Calculated properties

DFT-LDA run on PbSb2O6-type strontium metaantimonate, -3% strain along the [0001] axis, no transverse cell relaxation finished: calculated minimum vertical band gap = 3.201 eV
HSE06@PBE run on In₂AlN₃ (P3̄m1), external pressure of 8 GPa finished: calculated minimum vertical band gap = 2.288 eV
GLLB-SC run on HfCl4 (P2/c), +1% uniaxial strain along [001] finished: calculated minimum vertical band gap = 6.282 eV
B3LYP run on cubic strontium titanate (Pm3̄m), uniaxially strained by +2% along [001] finished: calculated minimum vertical band gap = 3.870 eV; vs measured: unstrained SrTiO3 (perovskite, Pm-3m): smallest direct gap 3.75 eV (ellipsometry)
r²SCAN run on sinoite (disilicon dinitride oxide), -1.2% biaxial strain parallel to (001) finished: calculated minimum vertical band gap = 5.647 eV
mBJ run on Y₆ScInN₈ (C2/m) finished: calculated minimum vertical band gap = 1.565 eV
GGA-PBE run on Sc7InN8 (R-3m), +1.12% shear strain between [0001] and [1-100] finished: calculated minimum vertical band gap = 1.102 eV
PBE+D2 run on sodium metaphosphate (R3m) finished: calculated minimum vertical band gap = 3.122 eV
PBE0@PBE run on Cd₅ZnS₆ (R3), -1% biaxial strain parallel to (0001) finished: calculated minimum vertical band gap = 2.952 eV
GGA-PBE run on Al2B3N5 (Fmm2) finished: calculated minimum vertical band gap = 3.307 eV
GGA-PBEsol run on pseudocubic cadmium indium selenide, +0.5% biaxial strain parallel to (001) finished: calculated minimum vertical band gap = 0.872 eV; vs measured: unstrained CdIn2Se4 (pseudocubic, P-42m): smallest direct gap 1.72 eV (300 K, optical)
HSE run on Ba₂ZrTiO₆ (Amm2) finished: calculated minimum vertical band gap = 4.665 eV